Calculated properties

* C30H15IN9 (P1), at 3 GPa: r2SCAN+D3(BJ) (remark: doubtful: the cell isn't fully relaxed) mean atomic volume 10.1 Å³/atom; vs measured: C30H15IN9 (P1) at ambient pressure: volume = 12.37 Å³/atom (298 K, diffraction)
* Ta₇Ag₆ (R3̄m, no. 166): MACE-MPA-0 (machine-learned potential) mean atomic volume 17.7 Å³/atom